First-principles data

* Sc5InN6 (Cmmm), (010) surface, 13.7 Å film: PBE valence band maximum below the vacuum level 3.91 eV
* monoclinic C5 Hf2 Nb1 Ta2 (Cm, #8), Zr(Ta) (site 2 of 2), 1 out of 6: r²SCAN energy of substitution -0.70 eV
* monoclinic Co3 Ir2 (C2/m, #12): RPBE DOS near EF (about ±0.4 eV) 1.290 states/eV per atom, electron spin polarization in an energy window around EF -22.60 %, largest atomic spin magnetic moment 1.700 μB
* KLaTi2O6 (P4/mmm), Sb substituting for Ti, 25% Sb: PBEsol lattice constant a 3.930 Å, cell length c 7.880 Å, avg. dopant–NN distance (6 neighbors) 1.989 Å, atomic volume change ΔΩ/Ω0 3.254 %
* Hf1 S4 Sn1, (110) slab, ~8 Å slab cut parallel to {100} of the cubic parent structure, with Se occupying the outermost S sites: HSE06@PBE computed Eg^dir 1.643 eV
* HfO2 (P-3m1), sheet, 3 layers: LDA valence band maximum below the vacuum level 8.16 eV
* Pt2HgSe3 (P-3m1), Ga substituting for Pt (4-fold site), 1 in 12: r²SCAN energy of substitution 0.47 eV
* InGa2P3 (I-4m2): PBEsol ΔEf -0.32 eV atom⁻¹
* trigonal Cu3 Pd1 Zn2 (P-3m1, #164): PET-MAD-S 1.6 (machine-learned potential) volume per atom 12.7 Å³/atom
* rhombohedral Bi3 Se4 (R-3m, #166), ultrathin sheet, layer count 2: PBE+D3(BJ) DOS near EF (about ±0.2 eV) 0.365 states/eV per atom
* monoclinic Ga4 Ge1 S8 (C2/m, #12), (110) face, film thickness 7.0 Å: PBE+D3(BJ) (remark: doubtful: it includes the strain energy of another functional's geometry) surface energy γ 0.18 J/m2
* zinc-blende AlN, (110) face, film thickness 6.2 Å: PBEsol electron affinity (EA) 3.22 eV; vs experiment: AlN (phase not stated): electron affinity 1.9 eV (clean surface, approximate)
* monoclinic Bi1 S3 Sb1 (P21/m, #11), ultrathin sheet, layer count 3: PBE+D3(BJ) cleavage energy Ecl 0.33 J/m2
* rock-salt ZrN, (001) face, film thickness 4.6 Å: r²SCAN electron work function 2.55 eV; vs experiment: ZrN (Fm-3m): work function 3.9 eV
* Ni1 Si1, (001) slab, ≈11-Å-thick layer: LDA DOS near EF (about ±0.2 eV) 0.414 states/eV per atom
* orthorhombic Ir3 Ru1 (Imm2, #44): LDA DOS near EF (about ±0.4 eV) 1.054 states/eV per atom
* cubic Al (Fm-3m, #225), (110) face, film thickness 17.0 Å: PBE electron work function 3.96 eV; vs experiment: work function 4.3 eV (fcc, (110) face, ultraviolet photoemission)
* In2SeS (Pm), sheet, 2 layers: r²SCAN+D3(BJ) computed Eg^dir 1.709 eV
* RuIr (P-3m1), (10-10) surface, 7.0 Å film: PBEsol DOS near EF (about ±0.2 eV) 1.209 states/eV per atom
* Be2TeSe (Cm): PET-OMat-S (machine-learned potential) ΔEf -0.57 eV atom⁻¹
* trigonal Co2 Ru1 (P-3m1, #164): PBE DOS near EF (about ±0.2 eV) 1.494 states/eV per atom, avg. Fermi velocity vF 3.136 10⁵ m/s, electron spin polarization in an energy window around EF -24.79 %, largest atomic spin magnetic moment 1.546 μB
* rock-salt HfC, (110) face, film thickness 6.6 Å: WC electron work function 3.34 eV; vs experiment: HfC (Fm-3m): work function 3.4 eV
* rhombohedral Mg1 Pb1 S1 Se1 (R3m, #160), (11-20) face, film thickness 4.0 Å: PBE0@PBE valence band maximum below the vacuum level 6.30 eV
* hexagonal Al1 Ga2 N3 (P63mc, #186), F(i)^{0}, supercell of 36 atoms: optB88-vdW computed largest energy gap near the Fermi level 2.285 eV, computed ε(lowest unoccupied) − ε(highest occupied) 0.000 eV; vs experiment: Al1 Ga2 N3 (alloy, P63mc): band gap 4.09 eV (film, photoluminescence peak)
* monoclinic Al2 Ga3 In1 N6 (Cm, #8), Mn(Al) (site 1 of 2), 25% Mn-doped: r²SCAN total spin moment ms of the cell 4 μB, largest atomic spin magnetic moment 3.235 μB
* η-MgZn2 (P63/mmc, #194), (10-10) face, film thickness 4.5 Å: PBEsol surface energy γ 0.97 J/m2
* rhombohedral SbI3: HSE06 computed Eg^dir 2.574 eV; vs experiment: band gap 2.3 eV
* alpha-CsCl: PBE computed largest energy gap near the Fermi level 4.994 eV, computed ε(lowest unoccupied) − ε(highest occupied) 4.994 eV; vs experiment: band gap 8.3 eV
* monoclinic Ge2 Sc2 Se1 Te4 (Cm, #8), Pb(Sc) (next to 2 Se and 4 Te), 1 out of 8: MACE-MPA-0 (machine-learned potential) energy of substitution 2.16 eV
* GeSiO4 (Cmmm), In substituting for Si, 1 in 4: PBEsol lattice constant a 6.301 Å, b 6.219 Å, cell length c 2.864 Å, avg. dopant–NN distance (6 neighbors) 2.068 Å, atomic volume change ΔΩ/Ω0 7.470 %
* rhombohedral Bi2 Nb3 Ti3 (R32, #155), (10-10) face, film thickness 8.7 Å: SevenNet-0 (machine-learned potential) surface energy γ 1.28 J/m2
* tetragonal ordered Hg0.8Zn0.2Te (I-4m2, #119): MACE-MPA-0+D3(BJ) (machine-learned potential) (remark: without LO-TO splitting) maximum zone-center phonon frequency (no LO-TO splitting) 161 cm⁻¹